1. Y2 Zn3 (Cmmm): DFT-r2SCAN cell volume per atom 21.1 A^3/atom
2. ZrGe2 (zirconium digermanide) (Cmcm): DFT-PBEsol cell volume per atom 17.8 A^3/atom; vs experiment: volume = 17.78 Å³/atom (diffraction)
3. cadmium germanium diphosphide chalcopyrite: r2SCANh cell volume per atom 22.3 A^3/atom; vs experiment: volume = 22.15 Å³/atom (diffraction)
4. Ba1 Be1 La2 O5 (P2_1/c): DFT-r2SCAN cell volume per atom 14.1 A^3/atom; vs experiment: volume = 14.01 Å³/atom (diffraction)
5. Al8 Cu4 Th1 (I4/mmm): DFT-r2SCAN cell volume per atom 15.4 A^3/atom
6. Cl1 Mo3 S3 (R-3): DFT-r2SCAN cell volume per atom 19.6 A^3/atom
7. NdAsO4 (neodymium orthoarsenate) (I4_1/a): r2SCAN+rVV10 cell volume per atom 12.6 A^3/atom
8. Al4 Ce2 Ge2 Ni1 (I4/mmm): DFT-r2SCAN cell volume per atom 19.5 A^3/atom
9. MoGe2 (Pnma): DFT-PBEsol cell volume per atom 15.5 A^3/atom; vs experiment: volume = 15.65 Å³/atom (diffraction)
10. Co3 Mn1 Si4 (R3): DFT-r2SCAN cell volume per atom 10.8 A^3/atom
11. Ge2 K1 Pt4 (P4_2/mnm): r2SCAN+rVV10 cell volume per atom 17.4 A^3/atom
12. Lu3 S4 (I4/mmm): DFT-r2SCAN cell volume per atom 21.8 A^3/atom
13. Mo2 Na1 O8 Rb3 (P-3m1): DFT-r2SCAN cell volume per atom 18.3 A^3/atom
14. wurtzite-derived manganese germanium nitride: r2SCANh cell volume per atom 11.8 A^3/atom
15. normal spinel manganese gallium oxide: DFT-HSE06 cell volume per atom 10.7 A^3/atom
16. L12 ScIr3 (Pm-3m): r2SCAN+rVV10 cell volume per atom 14.9 A^3/atom
17. orthorhombic Ca3Mn2O7 (Cmc2_1): r2SCAN+U cell volume per atom 11.1 A^3/atom; vs experiment: volume = 11.10 Å³/atom (298 K, diffraction)
18. B1 C1 Co1 Th1 (P4/nmm): DFT-r2SCAN cell volume per atom 13.0 A^3/atom
19. alpha-thorium disilicide: DFT-r2SCAN cell volume per atom 20.5 A^3/atom; vs experiment: volume = 20.35 Å³/atom (diffraction)
20. In2 P4 Sr3 (Pnnm): DFT-HSE06 cell volume per atom 27.0 A^3/atom
21. Br4 Rb1 Y1 (C2/c): r2SCAN+rVV10 cell volume per atom 44.3 A^3/atom
22. Ba2 Ir1 Ni1 (Amm2): DFT (LDA) cell volume per atom 26.7 A^3/atom
23. Co1 Fe4 Th1 (P-6m2): DFT-r2SCAN cell volume per atom 15.2 A^3/atom
24. Ba4 O3 (R-3m): DFT-r2SCAN cell volume per atom 26.2 A^3/atom